| formula | space group | case | lab value | functional | remark | result |
|---|---|---|---|---|---|---|
| Ca4AsI5 | I4/mmm | - | - | PET-OMAD-S+D3(BJ) (machine-learned potential) | - | mean atomic volume 36.6 Å^3/atom |
| monoclinic gallium sesquioxide | - | -1.5% equibiaxial strain in (010) | - | MACE-MPA-0 (machine-learned potential) | - | E_strain 4.781 meV/atom; avg. in-plane stress (+ = tension) -4.771 GPa |
| rocksalt ytterbium(II) selenide | - | - | - | DFT-PBE | doubtful; without LO-TO splitting | top zone-centre optical mode 126 cm⁻¹ |
| InGa6AlN8 | Cm | [100] axis strained uniaxially by -1.5% | - | GFN1-xTB (tight binding) | - | E_strain 1.392 meV/atom; applied uniaxial stress (σ > 0 for tension) -2.219 GPa |
| 2H-WSe2 | P63/mmc | +1% uniaxial strain along [11-20] | unstrained WSe2 (2H hexagonal, P63/mmc): a = 3.282, c = 12.96 Å (quoted from earlier work); unstrained WSe2 (P63/mmc): density 9.32 g/cm³ | PBE+D3(BJ) | - | length of lattice vector c 12.77 Å; ρ 9.459 g/cc; mean NN distance 2.534 Å; distance from selenium to the closest atom in its first coordination shell 2.534 Å; longest Se–X distance (X = first-shell neighbor) 2.541 Å; average transverse strain -0.169 % |
| ZrSnPtSe6 | R3 | -0.8% equibiaxial strain in (0001) | - | HSE06@PBE | - | calculated E_gap 1.27 eV |
| IrSi | P63mc | - | IrSi (Pnma): volume 13.99 Å³/atom (diffraction) | PET-OMAD-S (machine-learned potential) | - | mean atomic volume 18.6 Å^3/atom |
| ditantalum pentoxide | Cmmm | [010] axis strained uniaxially by +1% | - | DFT-PBEsol | - | E_strain 1.227 meV/atom; applied uniaxial stress (σ > 0 for tension) 2.844 GPa |
| SiGe | P-3m1 | - | - | BLYP | - | mean atomic volume 23.5 Å^3/atom |
| YSc2N3 | Immm | at 4 gigapascals | - | PET-OMAD-S (machine-learned potential) | - | lowest zone-center optical phonon frequency (negative if imaginary) 198.8 cm⁻¹ |
| KLaRu2O6 | P4/mmm | - | - | AM05 | doubtful | total magnetic moment per atom 0.00 Bohr magnetons per atom |
| AsSbO4 | Pnna | - | - | SevenNet-0 (machine-learned potential) | without LO-TO splitting | top zone-centre optical mode 790 cm⁻¹ |
| Sc4HfGeSi2O14 | Cm | - | - | DFT-r2SCAN | - | CBM effective mass 2.36 mₑ |
| In6N5P | P3m1 | - | - | DFT-PBEsol | - | E_form 0.05 eV/atom |
| Al8P7As | Cm | - | - | DFT-PBEsol | - | calculated smallest direct gap 0.558 eV |
| LiAsSe2 | C2/m | P-1 before relaxation | - | DFT-PBEsol | - | shortest interatomic distance involving Li 2.705 Å |